Calculated properties

At the PET-OMat-S (machine-learned potential) level, CrMo4 (space group I4/m, no. 87) shows an E_form of 0.05 eV per atom.

According to GGA-PBEsol, GaHfZrC (space group P3m1, no. 156) has an E_form of -0.81 eV per atom.

At the r²SCAN level, In3AuSr4 (space group Pmm2, no. 25) shows an E_form of -0.59 eV per atom.

At the HSE level, SnAg2CaS4 (space group I222, no. 23) shows an E_form of -0.76 eV per atom.

According to HSE, GaRuFe (space group Cm, no. 8) (remark: not the ground state; doubtful: it includes the strain energy of another functional's geometry) has an E_form of -0.19 eV per atom.

At the rev-vdW-DF2 level, GeAt2 (space group P63mc, no. 186) shows an E_form of -0.42 eV per atom.

According to HSE, Pb2PdLa (space group Cmcm, no. 63) has an E_form of -0.68 eV per atom.

At the PET-OMAD-S (machine-learned potential) level, CaPbSn2Te4 (space group Imma) (Imma order with 62% unlike pairs) shows an E_form of -0.62 eV per atom.

According to HSE, Y3Au2Al7 (space group R-3m) (remark: doubtful: it includes the strain energy of another functional's geometry) has an E_form of -0.67 eV per atom.

At the r²SCAN level, CuMnPO5 (space group P-1) shows an E_form of -1.94 eV per atom.

According to r2SCAN+SOC, Zr3TiC2Sn2 (space group P3m1, no. 156) (remark: doubtful: it includes the strain energy of another functional's geometry) has an E_form of -0.87 eV per atom.

At the vdW-DF2 level, SnPbSrO4 (space group Cmcm, no. 63) (remark: doubtful: it includes the strain energy of another functional's geometry) shows an E_form of -2.03 eV per atom.

According to HSE, CsGeSbBr6 (space group P312, no. 149) has an E_form of -0.98 eV per atom.

At the PET-OMat-S (machine-learned potential) level, Ru2CoAl2 (space group I4/mmm) shows an E_form of -0.23 eV per atom.

At the PET-OMat-S (machine-learned potential) level, NiRh2Mo3 (space group P-6m2, no. 187) shows an E_form of -0.01 eV per atom.

At the r²SCAN level, CuAgBaSe2 (space group Cmme, no. 67) shows an E_form of -1.00 eV per atom.

At the GGA-PBEsol level, SnLaO2Br (space group Fmm2, no. 42) shows an E_form of -2.40 eV per atom.

According to GGA-PBEsol, Au4MnNb5 (space group P4/mmm, no. 123) has an E_form of -0.12 eV per atom.

According to r²SCAN, Ru4AgNi2 (space group Imm2, no. 44) (remark: doubtful: it includes the strain energy of another functional's geometry) has an E_form of 0.23 eV per atom.

According to PET-OMat-S (machine-learned potential), ScRuSn5 (space group P4/mmm) has an E_form of -0.18 eV per atom.

According to r²SCAN, Al3MgSr2 (space group Cm, no. 8) has an E_form of -0.23 eV per atom.

According to GGA-PBEsol, ScGaMgSe2STe (space group P1, no. 1) has an E_form of -0.95 eV per atom.

At the RPA@PBEsol level, Co3Mo (space group P-6m2, no. 187) (remark: doubtful: it includes the strain energy of another functional's geometry) shows an E_form of 0.20 eV per atom. As measured, Co3Mo (P63/mmc) has a formation enthalpy of -21.2 kJ/mol (298 K, solid-electrolyte emf data).

At the rVV10 level, C12H18Cd2Cl4N6Te2 (space group P-1, no. 2) shows an E_form of -0.22 eV per atom.